PBE predicts that AuGe2Ir (Pmn2_1, #31) has a lattice constant a of 3.782 Å, a lattice constant b of 5.862 Å, a lattice constant c of 6.234 Å, a density of 12.84 g/cm³ and a mean distance to the nearest neighbour of 2.506 Å.
In experiments on O2Sb (Pna21), the band gap is 3.26 eV (powder, UV-vis absorption at room temperature). SCAN predicts that O2Sb (P4_2/mnm, #136) has a computed band gap of 0.00 eV.
r2SCAN predicts that a sheet of ordered GaTe0.5Se0.5 (remark: doubtful) has an electron affinity of 4.04 eV.
revPBE predicts that a sheet of Ga2SeTe2 has a computed band gap of 0.61 eV.